Calculated properties

With DD-PBE0, we obtain for Ag$_2$CdSiSe$_3$Te (Cm) (ε$_{biax}$ = +3% in the (100) plane) a calculated smallest direct gap of 1.115 eV.

Calculations on TiSn$_3$S$_4$Se$_4$ (P3m1) with rev-vdW-DF2 (remark: doubtful: the gap is so narrow that the bands may be inverted) yield a mean electron mass of 0.90 m_e.

Calculations on Mg$_3$CdSe$_4$ (P-4m2) with DFT-LDA yield a volume of 26.3 Å³/atom.

With DFT-LDA, we obtain for YHfZn$_2$ (P4/mmm) an energy of formation of -0.27 eV/atom.

Calculations on MgScNiCu (F-43m) with GGA-PBEsol yield a bulk modulus of 99 GPa.

Calculations on Hf5S (C2/m) with GGA-PBEsol yield a volume of 20.3 Å³/atom.

With DSH, we obtain for RbBH$_4$ (rubidium tetrahydridoborate) (F-43m) (lattice fixed to that of CsBH$_4$) a calculated band gap of 9.69 eV.

With r²SCAN0, we obtain for Ca$_4$N$_2$ClI (P-6m2) (uniaxial [11-20] strain of -3%) a calculated smallest direct gap of 4.390 eV.

Calculations on A-type lanthanum sesquioxide (ε = +3% along [11-20], all other strain components zero) with r2SCAN meta-GGA yield a lowest optical phonon at the zone centre (negative if imaginary) of 97.77 cm⁻¹, a mean electronic relative permittivity of 4.435 and a long-wavelength refractive index (mean over directions) of 2.106. In the lab, unstrained La2O3 (P-3m1) shows an electronic permittivity of 4 (refractive index squared) and a refractive index of 1.89 (at 2000 nm).

Calculations on Mo$_2$TaNbC$_4$ (Pmmm) with GGA-PBEsol yield a bulk modulus of 342 GPa.

Calculations on Zr$_3$Pt$_4$Sb$_4$ (I-42m) with GGA-PBEsol yield an energy of formation of -0.89 eV/atom.

Calculations on η-Ti$_3$N$_2$ (R-3m) (at p = 4.5 GPa) with rMS-RPBEl yield a volume of 11.1 Å³/atom.

With optB88-vdW, we obtain for 4H-zinc monosulfide (P6$_3$mc) (shear strain of +2.25% between the [1-100] and [11-20] directions) a calculated band gap of 1.94 eV. Measurements on unstrained ZnS (4H, P63mc) find a band gap of 3.85 eV.

With rVV10, we obtain for Zr3S2Se4 (R3) (at 1.5 GPa) a volume of 24.1 Å³/atom.

Calculations on Nb$_2$Ru$_3$Co (R-3m) (lattice fixed to that of Nb$_2$Fe$_3$Co) with MACE-MPA-0 (machine-learned potential) (remark: without LO-TO splitting) yield a top optical phonon of 467 cm-1.

With GGA-PBEsol, we obtain for MgB$_2$Se$_2$S$_2$ (Cm) a mean electronic relative permittivity of 6.376 and a long-wavelength refractive index (mean over directions) of 2.525.

Calculations on GeIBr$_2$ (C2/m) (at p = 2 GPa) with r²SCAN+D3(BJ) (remark: without LO-TO splitting) yield a top optical phonon of 326 cm-1.

With HISS, we obtain for tetragonal YC2 (I4/mmm) (+1% biaxial strain in the (001) plane) a density of states within about 0.2 eV of the Fermi level of 0.218 states/eV per atom, a mean Fermi velocity of 10.76 10⁵ m/s, an energy relative to the unstrained cell of 2.177 meV/atom and a mean in-plane stress, positive in tension of 2.559 GPa.

With PET-MAD-S 1.6 (machine-learned potential), we obtain for Sc$_4$InAl (P-6m2) an energy of formation of -0.42 eV/atom.

With SCAN+rVV10, we obtain for hexagonal Fe$_3$Sn (ε$_{biax}$ = +1.2% in the (0001) plane) a net moment of 1.97 μB/atom. Experiment gives unstrained Fe3Sn (P63/mmc) a saturation moment per atom of 1.7 μB (single crystal, 2 K, SQUID magnetometry).

Calculations on Hf$_2$GeS$_4$Se$_2$ (Cm) with HSE06+D3(BJ) (remark: without LO-TO splitting) yield a top optical phonon of 369 cm-1.

With optB88-vdW, we obtain for PbCd2SSe2 (P-3m1) (on the lattice of PbSn2SSe2) a calculated band gap of 0.38 eV.

Calculations on Na2BiInTe4 (P2/m) with HSE12s yield a calculated band gap of 0.56 eV.

With PBEsol+D3(BJ), we obtain for Zn$_2$GeSiSb$_4$ (I-4) (remark: doubtful: it includes the strain energy of another functional's geometry) an energy of formation of 0.11 eV/atom.

Calculations on KLaO2 (P63/mmc) with PBE0 yield a bulk modulus of 70 GPa.

Calculations on Cs2AsOF5 (I4mm) with MACE-MPA-0 (machine-learned potential) yield an elastic constant C44 of 4.80 GPa, a Poisson's ratio (Hill average) of 0.379, a longitudinal speed of sound in a polycrystal of 2.337 km/s, a transverse speed of sound in a polycrystal of 1.032 km/s and an elastic Debye temperature of 123.5 K.

With r²SCAN+D3(BJ), we obtain for TiSe$_2$ (titanium(IV) selenide) (R3m) a lowest optical phonon at the zone centre (negative if imaginary) of 87.28 cm⁻¹.

With GGA-PBEsol, we obtain for RbCoF$_6$ (R-3m) (lattice fixed to that of RbIrF$_6$) a density of states within about 0.2 eV of the Fermi level of 0.929 states/eV per atom and a spin polarisation near the Fermi level of -100 %.

Calculations on CsKHfF6 (P312) with r2SCAN meta-GGA yield a lowest optical phonon at the zone centre (negative if imaginary) of 12.55 cm⁻¹, a mean electronic relative permittivity of 1.855, a long-wavelength refractive index (mean over directions) of 1.362 and a birefringence (extraordinary less ordinary index) of -0.019.

Calculations on Lu6As2PSb3 (C2/m) with HSE06 hybrid DFT yield a calculated band gap of 0.00 eV.

With rVV10, we obtain for Sn$_3$PtS$_6$Se$_2$ (P3m1) (uniaxial [11-20] strain of -2.4%) a volume of 23.3 Å³/atom.

With r2SCAN meta-GGA, we obtain for Ga$_2$Te$_2$BrI (Cm) (lattice fixed to that of Al$_2$Te$_2$BrI) a calculated band gap of 1.32 eV.